{"formula": "Pt7Yb2Rb2", "sg": "R-3m, rhombohedral", "xc": "r2SCAN", "atomic volume [Å³ per atom]": 22.7}
{"formula": "ZrF3", "sg": "P63/mcm, hexagonal", "xc": "r2SCAN+rVV10", "atomic volume [Å³ per atom]": 14.3}
{"formula": "Mn2GeO4", "sg": "I-42d, tetragonal", "xc": "PBEsol", "atomic volume [Å³ per atom]": 12.8}
{"formula": "RhHgCs2F6", "sg": "Fm-3m, cubic", "xc": "r2SCAN", "atomic volume [Å³ per atom]": 18.3}
{"formula": "GaMn6Nb5Sc", "sg": "R3m, rhombohedral", "xc": "r2SCAN", "atomic volume [Å³ per atom]": 15.8}
{"formula": "BePd2", "sg": "I4/mmm, tetragonal", "xc": "r2SCAN", "atomic volume [Å³ per atom]": 12.4}
{"formula": "NbOTe", "sg": "P4/nmm, tetragonal", "xc": "r2SCAN+rVV10", "atomic volume [Å³ per atom]": 18.7}
{"formula": "KNa2BN2", "sg": "I4/mmm", "xc": "r2SCAN+rVV10", "atomic volume [Å³ per atom]": 14.9}
{"formula": "ZnFe2Na4As4", "sg": "I-42m, tetragonal", "xc": "r2SCAN+rVV10", "atomic volume [Å³ per atom]": 20.4}
{"formula": "CuNi4Co3", "sg": "I4/mmm, tetragonal", "xc": "r2SCAN", "atomic volume [Å³ per atom]": 10.8}
{"formula": "P3BrCl14", "sg": "I4/m, tetragonal", "xc": "r2SCAN+D4", "atomic volume [Å³ per atom]": 25.7}
{"formula": "Sb2S3", "sg": "P21/m", "observed": "Sb2S3 (Pnma): volume = 24.33 Å³/atom (225 K, diffraction)", "xc": "r2SCAN+rVV10", "atomic volume [Å³ per atom]": 25.9}
{"formula": "ScFeZn4O7", "sg": "P3m1, trigonal", "xc": "r2SCAN+U", "atomic volume [Å³ per atom]": 11.7}
{"formula": "Tl2Cd2Te3", "sg": "Pnma", "xc": "r2SCAN", "atomic volume [Å³ per atom]": 35.2}
{"formula": "Ac4Te5S", "sg": "Pmc21, orthorhombic", "xc": "r2SCAN+rVV10", "atomic volume [Å³ per atom]": 35.7}
{"formula": "Au5CsSi2P8", "sg": "Pm, monoclinic", "xc": "r2SCAN", "atomic volume [Å³ per atom]": 23.2}